## CrReFeAl (Pmmm)
LDA (VWN) results
density of states N(E) averaged over approximately E_F ± 0.4 eV: 1.011 states/eV per atom

## monoclinic BiSb3In4O12 (Pm, No. 6)
DFT (r2SCAN) results
highest Γ-point phonon frequency of the simulation cell: 594.3 cm^-1
mixing enthalpy with respect to Pnma BiInO3 and Pnma SbInO3: 3.649 meV atom⁻¹

## LaPtBi2 (P4/nmm)
hybrid DFT (HSE06) results
ΔH_f: -0.85 eV/atom

## monoclinic SnInI2Br (Cm, No. 8)
r2SCAN+SOC results
volume: 40.7 Å^3/atom

## tetragonal Au2Ni4MnMgN2 (I4/mmm, No. 139), -1% biaxial strain parallel to (100)
DFT (r2SCAN) results
remark: not the ground state
lowest Γ-point phonon frequency excluding acoustic modes (imaginary reported as negative): 71.52 cm^-1

## orthorhombic zirconium niobium nickel silicide (ZrNbNiSi3) (Amm2, No. 38)
PET-OMat-S (machine-learned potential) results
remark: without LO-TO splitting
top zone-centre optical mode: 371 cm^-1

## trigonal intermetallic NiZn2 (P-3m1, No. 164)
hybrid DFT (HSE06) results
calculated band gap: 0.00 eV

## orthorhombic bismuth tantalum oxide (BiTaO4) (Cmc21, No. 36)
DFT (r2SCAN) results
volume: 13.9 Å^3/atom
experiment: BiTaO4 (Pnna): volume 13.72 Å³/atom (diffraction)

## hexagonal lanthanum nickel silicide (La2Ni3Si) (P-6m2, No. 187)
SevenNet-l3i5 (machine-learned potential) results
ΔH_f: -0.54 eV/atom

## V8Rh (I4/mmm), +2.4% uniaxial strain along [001]
PET-OMat-S (machine-learned potential) results
volume: 13.5 Å^3/atom

## tetragonal intermetallic ZrZnGa2 (P4/mmm, No. 123), pressure: 1.5 GPa
r2SCAN+SOC results
calculated band gap: 0.00 eV

## Ti3Pt3Ge2Pb (I-4m2)
DFT (r2SCAN) results
density: 10.74 g/cm3
mean NN distance: 2.595 Å
unit cell dimension a: 4.284 Å
unit cell dimension c: 18.22 Å
average Pb-site bond length (4 nearest neighbors): 2.720 Å